First-principles data

Crystal & Symmetry & Case & observed & Theory & Remark & Result \\
\hline
AlScYZn & F$\bar{4}$3m, No. 216 & - & - & HSE06 & - & calculated band gap 0.00 eV \\
C$_4$HfVW$_2$ & I4/mmm, No. 139 & - & - & TM & - & density of states within about 0.2 eV of the Fermi level 0.486 states/eV per atom \\
PdS$_2$SeSn & C2/m, No. 12 & - & - & SCAN+rVV10 & - & volume 24.3 Å³ per atom \\
S$_2$Se$_4$TiZr$_2$ & C2/m, No. 12 & - & - & HSE06+D3(BJ) & doubtful: it includes the strain energy of another functional's geometry & formation energy -1.53 eV per atom \\
MgSn2 & R-3m & - & - & PET-OMAD-S (machine-learned potential) & - & volume 26.9 Å³ per atom \\
PSi & P$\bar{3}$m1, No. 164 & ε$_{biax}$ = -1% in the (0001) plane & unstrained PSi (Cmc21): band gap 1.71 eV & HSE06+D3(BJ) & - & calculated band gap 1.08 eV \\
Ga4B2As5Sb & P3m1 & - & - & PBEsol & - & volume 20.2 Å³ per atom \\
LiCuIn2Te2Se2 & Fmm2 & - & - & LDA & - & volume 27.2 Å³ per atom \\
Si7C & I-42m & at 10 GPa & - & PBEsol & doubtful: the gap is so narrow that the bands may be crossed or inverted & calculated smallest direct gap 0.125 eV \\
CaF$_6$LaNa & P3, No. 143 & - & - & PBEsol & - & lowest optical phonon at the zone centre (negative if imaginary) 88.63 cm⁻¹; mean electronic relative permittivity 2.500; long-wavelength refractive index (mean over directions) 1.581; birefringence (extraordinary less ordinary index) 0.030 \\
Ca3SiO5 & P-43m & - & Ca3SiO5 (phase not stated): Young's modulus 135 GPa & BEEF-vdW & - & shear modulus (Hill average) 38.84 GPa; Young's modulus (Hill average) 102.7 GPa; elastic constant C11 128.9 GPa; elastic constant C12 79.40 GPa; elastic constant C44 52.51 GPa \\
As$_2$F$_2$H$_4$Sn & C2/m, No. 12 & - & - & rVV10 & without LO-TO splitting & highest zone-center phonon frequency 2182 cm⁻¹ \\
Cu$_2$Mo & I4/mmm, No. 139 & - & - & PBEsol & - & volume 12.7 Å³ per atom \\
Cd2PbS2Te & I-4m2 & - & - & r2SCAN+rVV10 & - & mean electron effective mass 0.34 electron masses \\
CrNi & Pmma, No. 51 & - & - & r²SCAN & without LO-TO splitting & highest zone-center phonon frequency 301 cm⁻¹ \\
SbScSe$_3$ & P2$_1$/m, No. 11 & uniaxial [100] strain of +2% & - & PET-OMAD-S+D3(BJ) (machine-learned potential) & - & energy relative to the unstrained cell 1.838 meV/atom; uniaxial stress, positive in tension 1.232 GPa \\